crystal  symmetry  case  method  result  measured
WGeSi  I4mm  biaxial ε∥ = +3%, (001) plane  GGA-PBEsol  a 3.355 Å; lattice parameter c 7.923 Å; density 10.60 g/cm³; mean nearest-neighbor separation 2.609 Å; shortest Ge–X distance (X in the first shell) 2.595 Å; first-shell Ge bond distance (max.) 2.738 Å  -
NbW₄  Fmmm  -3% uniaxial deformation along [010]  GGA-PBEsol  a 3.194 Å; b 4.351 Å; lattice parameter c 22.79 Å; density 17.37 g/cm³; mean nearest-neighbor separation 2.699 Å; shortest Nb–X distance (X in the first shell) 2.699 Å  -
WMoN2  P3m1  -1.2% biaxial strain in the (0001) plane  GGA-PBE  a 2.900 Å; lattice parameter c 19.23 Å; density 10.95 g/cm³; mean nearest-neighbor separation 1.999 Å; shortest Mo–X distance (X in the first shell) 1.988 Å; first-shell Mo bond distance (max.) 2.058 Å  -
WTiSSe₃  P3m1  biaxial ε∥ = +2%, (0001) plane  PBE+D3(BJ)  a 3.380 Å; lattice parameter c 12.35 Å; density 6.803 g/cm³; mean nearest-neighbor separation 2.515 Å; shortest W–X distance (X in the first shell) 2.447 Å; first-shell W bond distance (max.) 2.567 Å  -
C15 CaIr2  Fd-3m  -  GGA-PBE  a 7.582 Å; density 12.94 g/cm³; mean nearest-neighbor separation 2.835 Å  a = 7.545 Å (powder)
2H-copper indium oxide  -  biaxial ε∥ = +1.6%, (11-20) plane  GGA-PBE  a 3.389 Å; lattice parameter c 11.87 Å; density 6.015 g/cm³; mean nearest-neighbor separation 1.959 Å; shortest O–X distance (X in the first shell) 1.873 Å; first-shell O bond distance (max.) 1.873 Å  -
Si₄C₃Ge  Amm2  -  r2SCAN meta-GGA  a 3.207 Å; b 6.662 Å; lattice parameter c 9.442 Å; density 3.639 g/cm³; mean nearest-neighbor separation 1.957 Å  -
alpha-quartz silica  P3₂21  biaxial ε∥ = +2%, (0001) plane  GGA-PBEsol  a 5.057 Å; lattice parameter c 5.439 Å; density 2.485 g/cm³; mean nearest-neighbor separation 1.622 Å; shortest Si–X distance (X in the first shell) 1.622 Å; first-shell Si bond distance (max.) 1.624 Å  unstrained SiO2 (quartz, P3121): a = 4.9, c = 5.4 Å (single crystal); unstrained SiO2 (α-quartz (low quartz), P3121): density 2.65 g/cm³
Zn₃InScO₆  R3m  -  r2SCAN meta-GGA  a 3.390 Å; lattice parameter c 41.65 Å; density 5.430 g/cm³; mean nearest-neighbor separation 1.993 Å; shortest Zn–X distance (X in the first shell) 1.938 Å; first-shell Zn bond distance (max.) 2.045 Å  -
ordered Mg₂Cd₀.₅Zn₀.₅As₂  Pm  biaxial ε∥ = -0.5%, (100) plane  GGA-PBEsol  a 6.694 Å; b 4.212 Å; lattice parameter c 7.258 Å; density 4.664 g/cm³; mean nearest-neighbor separation 2.627 Å; shortest Cd–X distance (X in the first shell) 2.666 Å  -
WSeTe  P6₃mc  biaxial ε∥ = -0.75%, (0001) plane  PBE+D3(BJ)  a 3.362 Å; lattice parameter c 13.28 Å; density 9.977 g/cm³; mean nearest-neighbor separation 2.598 Å; shortest Te–X distance (X in the first shell) 2.714 Å; first-shell Te bond distance (max.) 2.714 Å  -
Ta₃W₃N₄  P4mm  -  GGA-PBEsol  a 3.019 Å; lattice parameter c 12.58 Å; density 16.66 g/cm³; mean nearest-neighbor separation 2.169 Å  -
Pd2Ge  P63/mmc  -  GGA-PBE  a 4.316 Å; lattice parameter c 5.699 Å; density 10.31 g/cm³; mean nearest-neighbor separation 2.611 Å  Pd2Ge (Fe2P type, P-62m): density 10.69 g/cm³ (X-ray density)
TaTi₃Si₃Ge  Pmm2  biaxial ε∥ = -1.2%, (001) plane  GGA-PBEsol  a 3.533 Å; b 4.367 Å; lattice parameter c 7.607 Å; density 6.811 g/cm³; mean nearest-neighbor separation 2.578 Å; shortest Si–X distance (X in the first shell) 2.552 Å  -
Sr₂TiNbO₆  P4/mmm  biaxial ε∥ = -2%, (001) plane  GGA-PBE  a 3.924 Å; lattice parameter c 8.106 Å; density 5.481 g/cm³; mean nearest-neighbor separation 2.126 Å; shortest Sr–X distance (X in the first shell) 2.726 Å; first-shell Sr bond distance (max.) 2.919 Å  -
ilmenite-type MgGeO3  R-3  at 6 GPa  GGA-PBEsol  a 4.918 Å; lattice parameter c 13.57 Å; density 5.081 g/cm³; mean nearest-neighbor separation 1.885 Å; shortest Ge–X distance (X in the first shell) 1.857 Å; first-shell Ge bond distance (max.) 1.948 Å  MgGeO3 (ilmenite, R-3) at ambient pressure: a = 4.936, c = 13.76 Å, density 4.97 g/cm³
ScMn₂AlC  P4/mmm  spin-unpolarized  GGA-PBEsol  a 3.811 Å; lattice parameter c 4.269 Å; density 5.190 g/cm³; mean nearest-neighbor separation 2.109 Å  -
In2Al4As4BiP  P3m1  at 1.5 GPa  r2SCAN meta-GGA  a 4.108 Å; lattice parameter c 20.47 Å; density 4.867 g/cm³; mean nearest-neighbor separation 2.483 Å; shortest Al–X distance (X in the first shell) 2.345 Å; first-shell Al bond distance (max.) 2.711 Å  -
Mo2STe3  P-3m1  -  rev-vdW-DF2  a 3.439 Å; lattice parameter c 27.29 Å; density 7.209 g/cm³; mean nearest-neighbor separation 2.633 Å  -
rhombohedral bismuth selenide  R-3m  biaxial ε∥ = +1%, (0001) plane  PBE+D3(BJ)  a 4.187 Å; lattice parameter c 28.11 Å; density 7.647 g/cm³; mean nearest-neighbor separation 2.914 Å; shortest Bi–X distance (X in the first shell) 2.873 Å; first-shell Bi bond distance (max.) 3.077 Å  unstrained Bi2Se3 (Bi2Te3 type, R-3m): a = 4.15, c = 28.65 Å; unstrained Bi2Se3 (hexagonal, R-3m): density 7.5 g/cm³ (298 K)
Fe₂PtNi  Pmmm  biaxial ε∥ = +3%, (001) plane  GGA-PBEsol  a 2.694 Å; b 3.721 Å; lattice parameter c 5.067 Å; density 11.95 g/cm³; mean nearest-neighbor separation 2.471 Å; shortest Pt–X distance (X in the first shell) 2.534 Å  -
LaFePtGe₂  I-4m2  -  GGA-PBE  a 4.322 Å; lattice parameter c 10.24 Å; density 9.286 g/cm³; mean nearest-neighbor separation 2.660 Å; shortest Ge–X distance (X in the first shell) 2.493 Å; first-shell Ge bond distance (max.) 2.637 Å  -
TiBi₂AlO₆  R3  -  GGA-PBEsol  a 5.516 Å; lattice parameter c 13.21 Å; density 8.428 g/cm³; mean nearest-neighbor separation 2.007 Å; shortest Bi–X distance (X in the first shell) 2.356 Å; first-shell Bi bond distance (max.) 2.496 Å  -
MoCoAl₁₀  R-3  -0.5% uniaxial deformation along [1-100]  DFT-LDA  a 4.835 Å; lattice parameter c 25.70 Å; density 4.053 g/cm³; mean nearest-neighbor separation 2.638 Å; shortest Mo–X distance (X in the first shell) 2.697 Å; first-shell Mo bond distance (max.) 2.802 Å  -
La₂MnFeO₆  R-3  -  GGA-PBE  a 5.570 Å; lattice parameter c 13.31 Å; density 6.750 g/cm³; mean nearest-neighbor separation 2.047 Å  -
NaFeGeO₄  P2₁3  -  PBE+U  a 7.790 Å  -
ordered In₀.₇₅Ga₀.₂₅As  Amm2  pressurized to 6 GPa  GGA-PBE  a 4.162 Å; b 8.344 Å; lattice parameter c 11.80 Å; density 5.787 g/cm³; mean nearest-neighbor separation 2.510 Å  -
indium monosulfide (InS)  C2/m  biaxial ε∥ = +1%, (001) plane  PBE+D3(BJ)  a 11.81 Å; b 4.013 Å; lattice parameter c 4.153 Å; density 5.308 g/cm³; mean nearest-neighbor separation 2.556 Å; shortest In–X distance (X in the first shell) 2.556 Å  unstrained InS (Pnnm): density 5.18 g/cm³
Cr₇Ag₆O₁₄  R-3  -  PBE+U  a 7.988 Å; lattice parameter c 17.61 Å  -
ordered Hf₀.₅Zr₀.₅Se₂  Pc  biaxial ε∥ = -2%, (010) plane  GGA-PBE  a 6.289 Å; b 6.813 Å; lattice parameter c 6.354 Å; density 7.144 g/cm³; mean nearest-neighbor separation 2.655 Å; shortest Zr–X distance (X in the first shell) 2.611 Å  -
MnNiAgGa  P4mm  -  GGA-PBE  a 2.856 Å; lattice parameter c 6.923 Å; density 8.562 g/cm³; mean nearest-neighbor separation 2.576 Å  -
TmFe₆Si₆  Cmcm  -  GGA-PBE  a 7.804 Å; b 16.98 Å; lattice parameter c 4.905 Å  -